Calculated properties

4H-elemental silver (P6$_{3}$/mmc, #194) was studied in PBE, where its volume equals 17.8 Å³/atom. Experiment gives Ag (P63/mmc) a volume of 18.04 Å³/atom (diffraction).

Within LAK, NbSiC2 (R3m) is found to have a density of states within about 0.2 eV of the Fermi level of 0.435 states/eV per atom and a mean Fermi velocity of 3.419 10⁵ m/s.

B3 zinc(II) oxide (+2.25% isotropic strain within the (001) plane) was studied in r2SCAN+rVV10, where its volume equals 11.8 Å³/atom. When unstrained ZnO (P63mc) is measured, the volume is 11.90 Å³/atom (298 K, diffraction).

ZrRuSi (F-43m) was studied in PBEsol, where its formation energy equals -0.41 eV/atom.